## ordered HgSe0.5Te0.5 (space group R3m)
PBE+D3(BJ) results
remark: without LO-TO splitting
highest zone-center phonon: 159 cm-1

## Li3SeS2 (space group P4/mmm), at 10 GPa
r2SCAN meta-GGA results
density of states within about 0.2 eV of the Fermi level: 0.240 states/eV per atom

## In3PAsBi (space group Pm)
MACE-MPA-0 (machine-learned potential) results
formation energy: -0.10 eV/atom

## Cu2InGaSe4 (space group I-4), -1% biaxial strain in the (001) plane
DFT (PBE) results
lattice constant a: 5.716 Å
lattice constant c: 11.71 Å
density: 5.448 g/cm³
mean distance to the nearest neighbour: 2.465 Å
shortest distance from In to its first shell of neighbours: 2.636 Å
longest distance from In to its first shell of neighbours: 2.636 Å

## Sr2PH (space group P4/mmm)
DFT (PBE) results
volume: 25.2 Å³/atom

## ordered CdSe0.5Te0.5 (space group C2/m)
rev-vdW-DF2 results
density: 6.440 g/cm³
mean distance to the nearest neighbour: 2.834 Å
lattice constant a: 13.60 Å
lattice constant b: 4.013 Å
lattice constant c: 8.158 Å
β of the conventional cell: 91.80 °

## PbSnSeTe (space group R3m), under biaxial strain of -3.6% in the (0001) plane, other dimensions fixed
PET-OMat-S (machine-learned potential) results
energy relative to the unstrained cell: 23.24 meV/atom
mean in-plane stress, positive in tension: -3.534 GPa

## brookite titanium(IV) oxide, +1.5% [010] uniaxial strain
GFN1-xTB (tight binding) results
volume: 9.7 Å³/atom
lab value: unstrained TiO2 (Pbca): volume = 10.72 Å³/atom (diffraction)

## PtAgCu3 (space group R3m)
r²SCAN+rVV10 results
calculated band gap: 0.00 eV

## SnSi5Ge6 (space group Cm)
DFT (PBEsol) results
volume: 22.5 Å³/atom

## hcp copper, under 6 GPa pressure
DFT (PBEsol) results
change in volume: -3.303 %

## In6AlPAs6 (space group Cm)
SevenNet-0+D3(BJ) (machine-learned potential) results
bulk modulus: 53 GPa

## MgGeSi2P4 (space group I-4)
PET-OMat-S (machine-learned potential) results
elastic constant C11: 115.8 GPa
elastic constant C12: 59.32 GPa
elastic constant C13: 44.84 GPa
elastic constant C33: 52.27 GPa
elastic constant C44: 23.84 GPa

## Li6ZnO4 (space group P4_2/nmc)
DFT (PBE) results
electron effective mass: 0.58 m_e

## θ-Al2O3 (space group C2/m), +3% uniaxial strain along [010]
DFT (PBE) results
lattice constant a: 11.77 Å
lattice constant b: 3.029 Å
lattice constant c: 5.677 Å
density: 3.453 g/cm³
mean distance to the nearest neighbour: 1.805 Å
shortest distance from Al to its first shell of neighbours: 1.773 Å
lab value: Al2O3 (C2/m): a = 11.86, c = 5.63 Å (powder, X-ray diffraction, on the paper's own axes); unstrained Al2O3 (θ, C2/m): density = 3.56 g/cm³ (293 K)

## Pd3Nb2Se8 (space group Pbam), (001) plane strained biaxially by +2%
r2SCAN meta-GGA results
electron effective mass: 0.56 m_e